First-principles data

Compound; Symmetry; System; Functional; Remark; Result; experiment
rhombohedral Li2TaNbO6; R-3; -; GGA-PBEsol; doubtful: it includes the strain energy of another functional's geometry; E_f -2.69 eV atom⁻¹; -
BaPt5; P6/mmm; +1.5% biaxial strain in the (0001) plane; r²SCAN; -; "mean density of states in a window of roughly ±0.2 eV centred on EF 0.589 states/eV per atom; mean in-plane stress σ∥ (positive = tensile) 2.984 GPa"; -
hexagonal BeLa2Sb2S; P-6m2; -; r2SCAN+rVV10; -; harmonic average of the effective mass of holes over crystal directions 0.502 mₑ; -
HfTiB4; P6/mmm; -; WC; -; average volume per atom 9.1 Å3/atom; -
Zn2GaAl3O8; Cm; -; MACE-MPA-0 (machine-learned potential); -; "GH 67.53 GPa; modulus of elasticity (Hill average) 180.2 GPa"; -
orthorhombic SrPrMn2O6; Pmn2_1; -; PBE+U; -; average volume per atom 11.9 Å3/atom; -
monoclinic NiAgSe2S2; P2/m; -; GGA-PBEsol; -; average volume per atom 18.3 Å3/atom; -
Ge2TeS2Se; -; free-standing 2D crystal; GGA-PBEsol; doubtful; workfunction 5.35 eV; -
tetragonal Cd3Al; P4/mmm; at the lattice parameters of Ga3Al; GGA-PBE; -; "mean nearest-neighbor separation 2.907 Å; Cd-site bond length averaged over the 12 nearest neighbours 2.965 Å"; -
tetragonal Ca3BiTaO7; I4mm; -; PBE+D3(BJ); -; E_f -2.42 eV atom⁻¹; -
orthorhombic GeSi2O6; C222; -; GGA-PBEsol; doubtful; "shortest Ge nearest-neighbour distance 1.749 Å; maximum distance from Ge to its first-shell neighbors 1.749 Å"; -
tetragonal Sm2TiAlO6; P4/mmm; pressurized to 1.5 GPa; GGA-PBE; -; "mean density of states in a window of roughly ±0.2 eV centred on EF 1.477 states/eV per atom; spin polarization near the Fermi level 98.85 %; largest atomic spin magnetic moment 5.300 Bohr magnetons"; -
tetragonal VMn4Si2; P4_2nm; -; GGA-PBE; -; magnetization M 0.00 μB/atom; -
ZrSnTe4; -; free-standing 2D crystal; r²SCAN; -; mean density of states in a window of roughly ±0.2 eV centred on EF 0.254 states/eV per atom; -
cubic LaBi; Fm-3m; at the lattice parameters of LaSb; PET-MAD-S 1.6 (machine-learned potential); -; "GH 25.83 GPa; modulus of elasticity (Hill average) 65.14 GPa; stiffness matrix element C11 119.0 GPa; stiffness matrix element C12 8.57 GPa; stiffness matrix element C44 14.68 GPa"; -
marcasite-type RuSb2; Pnnm; -; PET-MAD-S 1.6 (machine-learned potential); -; average volume per atom 21.6 Å3/atom; volume = 21.05 Å³/atom (diffraction)
tetragonal CoPdSi2; P4mm; -; GGA-PBEsol; doubtful; mean density of states in a window of roughly ±0.2 eV centred on EF 0.461 states/eV per atom; -
cubic Co2BeGa; Fm-3m; at the lattice parameters of Co2MnGa; DFT-LDA; -; "mean carrier speed at the Fermi energy 3.567 10⁵ m/s; largest atomic spin magnetic moment 0.000 Bohr magnetons"; -
ZrSeTe; -; sheet; GGA-PBEsol; -; mean density of states in a window of roughly ±0.2 eV centred on EF 0.230 states/eV per atom; -
hexagonal MgHgV3O8; P6_3mc; -; r²SCAN; -; magnetization M 0.23 μB/atom; -
orthorhombic CaTaNb2O6; Amm2; under biaxial strain of -3% in the (100) plane; GGA-PBEsol; -; "mean density of states in a window of roughly ±0.2 eV centred on EF 0.432 states/eV per atom; E(ε) − E(0) 26.45 meV per atom; mean in-plane stress σ∥ (positive = tensile) -10.41 GPa"; -
tetragonal ZrO2; P4_2/nmc; -; GGA-PBEsol; doubtful; harmonic average of the effective mass of holes over crystal directions 1.624 mₑ; -
delta-WN; P-6m2; at 8 GPa; GGA-PBE; -; average volume per atom 10.1 Å3/atom; WN (P-6m2) at ambient pressure: volume = 10.23 Å³/atom (diffraction)
rocksalt GeS; Fm-3m; -; GGA-PBEsol; -; average volume per atom 19.0 Å3/atom; GeS (Pnma): volume = 20.48 Å³/atom (diffraction)
TiReS4; -; sheet; GGA-PBE; -; mean density of states in a window of roughly ±0.2 eV centred on EF 0.312 states/eV per atom; -
rhombohedral RbSn2Sb3O12; R-3; -; r²SCAN; -; "calculated density 4.857 g/cm3; mean nearest-neighbor separation 1.952 Å; lattice constant a 9.033 Å; lattice constant c 25.55 Å; Sb-site bond length averaged over the 4 nearest neighbours 1.877 Å"; -
T′-La2PdO4; I4/mmm; -; GGA-PBEsol; -; E_f -2.64 eV atom⁻¹; -
trigonal W3MoSe7Te; P3m1; uniaxially strained by +1% along [1-100]; r²SCAN; -; computed smallest direct gap 0.987 eV; -
ScIn2GaO6; R3; +1% uniaxial strain along [1-100]; GGA-PBE; -; computed band gap 2.43 eV; -
orthorhombic HfZr3CN3; Amm2; uniaxially strained by -1.2% along [001]; PET-OMat-S (machine-learned potential); -; "E(ε) − E(0) 2.506 meV per atom; uniaxial tensile stress (negative in compression) -5.585 GPa"; -
trigonal ordered Cd0.8Hg0.2S; P3m1; uniaxially strained by -1.6% along [0001]; PET-OMAD-S (machine-learned potential); -; average volume per atom 24.7 Å3/atom; -
monoclinic NaLiY2Se4; Cm; -; SevenNet-l3i5 (machine-learned potential); -; average volume per atom 24.7 Å3/atom; -